Computed values

mBJ run on Li2ThN2 [P-3], at 6 GPa finished: hole conductivity effective mass (directional harmonic mean) = 0.999 m0
SevenNet-l3i5 (machine-learned potential) run on tetragonal RbLaHf2O6 [P4/mmm] finished: elastic modulus C44 = 74.18 GPa, Hill-averaged Poisson ratio = 0.269, longitudinal sound speed in the polycrystalline material = 5.991 km/s, polycrystalline shear wave velocity = 3.369 km/s, elastic Debye temperature θ_D = 460.9 K
PET-OMat-S (machine-learned potential) run on monoclinic Hf2Ti2VSi3 [Pm] finished: B_0 = 139 GPa
PET-OMat-S (machine-learned potential) run on rhombohedral Y3In2N5 [R-3m] finished: average volume per atom = 14.0 A^3/atom
PBEsol run on delafossite CuAlO2 [R-3m], +1.6% biaxial strain in the (0001) plane, other dimensions held finished: mean nearest-neighbour distance = 1.879 angstrom, shortest Al nearest-neighbour distance = 1.928 angstrom, longest Al bond length in the first coordination shell = 1.928 angstrom
PBEsol run on TeSe5 [P1], -3% uniaxial strain along [001], other dimensions held finished: mean nearest-neighbour distance = 2.488 angstrom, shortest Se nearest-neighbour distance = 2.445 angstrom, longest Se bond length in the first coordination shell = 2.643 angstrom
PBE run on hexagonal NbAl5 [P6322] finished: lowest q = 0 optical phonon frequency ν_opt (minus sign if imaginary) = 119.2 cm⁻¹
PBEsol run on cubic LiTi2Se4 [Fd-3m], on the lattice of LiTi2S4 (remark: doubtful) finished: density of electronic states g(E) within roughly 0.4 eV on either side of the Fermi level = 0.470 states/eV per atom
PBEsol run on CaFe2O4-type CaCo2O4 finished: average volume per atom = 9.2 A^3/atom
LAK run on calcite-type FeCO3, -0.8% biaxial strain in the (0001) plane finished: net spin moment = 0.80 μB/atom
PBEsol run on monoclinic ZrNb7 [P2/m] finished: a-axis length = 2.890 angstrom, lattice constant b = 9.236 angstrom, c = 5.451 angstrom, mass density = 8.588 g/cm³, mean nearest-neighbour distance = 2.796 angstrom, interaxial angle β in the conventional cell = 99.80 °
PBE run on monoclinic SnPbGeSi3N8 [Pm], +2% biaxial strain in the (001) plane, other dimensions held finished: calculated lowest direct band-gap energy E_dir = 1.030 eV
PBE run on trigonal HgCo5O6 [P3m1], at 8 GPa finished: calculated energy band gap = 0.00 eV
r2SCAN run on trigonal TaMoS2Se2 [P3m1], +1.5% biaxial strain in the (0001) plane (remark: doubtful: the average over energy may be far from the value at the Fermi level itself, and can even change the other way) finished: density of electronic states g(E) within roughly 0.4 eV on either side of the Fermi level = 0.337 states/eV per atom
PBE run on orthorhombic BiSbO4 [Cmmm], at 12 GPa finished: average volume per atom = 13.7 A^3/atom [experimental value: BiSbO4 (C2/c) at ambient pressure: volume = 12.86 Å³/atom (293 K, diffraction)]
PBE run on orthorhombic HfNb3O8 [Immm] finished: density of electronic states g(E) within roughly 0.4 eV on either side of the Fermi level = 0.488 states/eV per atom